First-principles data

TlAuO (space group I-4m2, no. 119)
functional: r2SCAN+rVV10
theoretical density: 11.19 g/cm³
decomposition energy (negative if stable): 164 meV per atom
atomization energy per atom: 3.37 eV per atom

YCr2Si2 (space group I4/mmm, no. 139)
functional: PBE
maximum local moment m_max: 1.95 Bohr magnetons
μ_0M_s: 0.00 T
absolute value of the spin polarization at E_F: 0.0 %
energy of the lowest non-ferromagnetic order relative to the ferromagnetic state: -153 meV per magnetic atom

Fe2GaAl (space group Fm-3m, no. 225)
functional: PBEsol
net magnetization: 0.33 μ_B/atom

NaMnVO4 (space group P-3, no. 147)
functional: r2SCAN+U
calculated E_g (direct): 3.12 eV

Ge2Sb2Te2Se3 (space group P-3m1, no. 164)
functional: r2SCAN+D4
theoretical density: 5.93 g/cm³
decomposition energy (negative if stable): 45 meV per atom

Sc2Al3F15 (space group P-6m2, no. 187)
functional: r²SCAN
heat of formation: -3.92 eV per atom

RbGd2F7 (space group Aem2)
functional: PBE
theoretical density: 5.86 g/cm³
decomposition energy (negative if stable): 89 meV per atom
atomization energy per atom: 5.36 eV per atom

P4O4S6 (space group P-421c, no. 114)
functional: r2SCAN+D4
heat of formation: -0.84 eV per atom

GdYSeS (space group R3m, no. 160)
functional: r²SCAN
calculated energy band gap: 0.00 eV

BaCu2As2 (space group I4/mmm, no. 139)
functional: r²SCAN
net magnetization: 0.00 μ_B/atom

Eu2AlTaO6 (space group Fm-3m)
functional: r²SCAN
rigidity modulus: 113.3 GPa
E: 285 GPa

MnV4O5 (space group P21/m, no. 11)
functional: r2SCAN+U
maximum local moment m_max: 4.19 Bohr magnetons
μ_0M_s: 0.00 T
energy of the lowest non-ferromagnetic order relative to the ferromagnetic state: -259 meV per magnetic atom

TlPb3BiO5 (space group P4/nmm, no. 129)
functional: HSE06
calculated energy band gap: 0.60 eV

AgHgF4 (space group P4/mbm, no. 127)
functional: r²SCAN
heat of formation: -1.46 eV per atom

LiCo3O5 (space group Cmcm)
functional: r2SCAN+U
net magnetization: 0.00 μ_B/atom

NiTiIrO6 (space group P312, no. 149)
functional: r2SCAN+U
average volume per atom: 10.2 Å3/atom

Ag2BaSiO4 (space group I-42m)
functional: HSE06
net magnetization: 0.00 μ_B/atom

TaMnSi (space group P-62m, no. 189), no spin
functional: PBE
heat of formation: -0.52 eV per atom

CoTeO3 (space group Pnma)
functional: r2SCAN+rVV10
theoretical density: 6.60 g/cm³
decomposition energy (negative if stable): 72 meV per atom
atomization energy per atom: 4.35 eV per atom

AgCo3CrSe5 (space group R3m)
functional: r²SCAN
maximum local moment m_max: 2.97 Bohr magnetons
μ_0M_s: 0.00 T
energy of the lowest non-ferromagnetic order relative to the ferromagnetic state: -104.2 meV per magnetic atom

CsCaPS4 (space group P21, no. 4)
functional: PBE
net magnetization: 0.00 μ_B/atom

Tl2Al4Te9 (space group P-1, no. 2)
functional: r2SCAN+rVV10
average volume per atom: 32.0 Å3/atom

K3V(O2)4 (potassium tetraperoxovanadate) (space group I-42m, no. 121)
functional: DD-r2SCANH
energy by which the lowest direct gap exceeds the band gap with the DD-r2SCANH functional: 0.18 eV

CsKV2F6 (space group P63/mmc, no. 194)
functional: r2SCAN+U
net magnetization: 0.00 μ_B/atom

BaGa2SnSe6 (space group C2/c)
functional: r2SCAN+rVV10
net magnetization: 0.00 μ_B/atom

RbCrCl3 (space group P3121, no. 152), transition: Curie
functional: r2SCAN+U fit to orders, Monte Carlo
Curie temperature from exchange parameters fitted to energies of magnetic configurations: 311 K

Co2FeCl7 (space group P1, no. 1)
functional: r2SCAN+U
theoretical density: 3.02 g/cm³
decomposition energy (negative if stable): 37 meV per atom

KSnP (space group P63mc)
functional: HSE06
calculated E_g (direct): 1.56 eV

antiperovskite Sc3InB
functional: r²SCAN
average volume per atom: 20.5 Å3/atom
measured: volume 18.96 Å³/atom (diffraction)

orthorhombic LaTiO3 (space group Pnma)
functional: r²SCAN
heat of formation: -3.52 eV per atom

Mg2VO3 (space group C2/m)
functional: r2SCAN+U
net magnetization: 0.00 μ_B/atom

Lu2CI2 (space group Ibam, no. 72)
functional: HSE06
calculated E_g (direct): 2.07 eV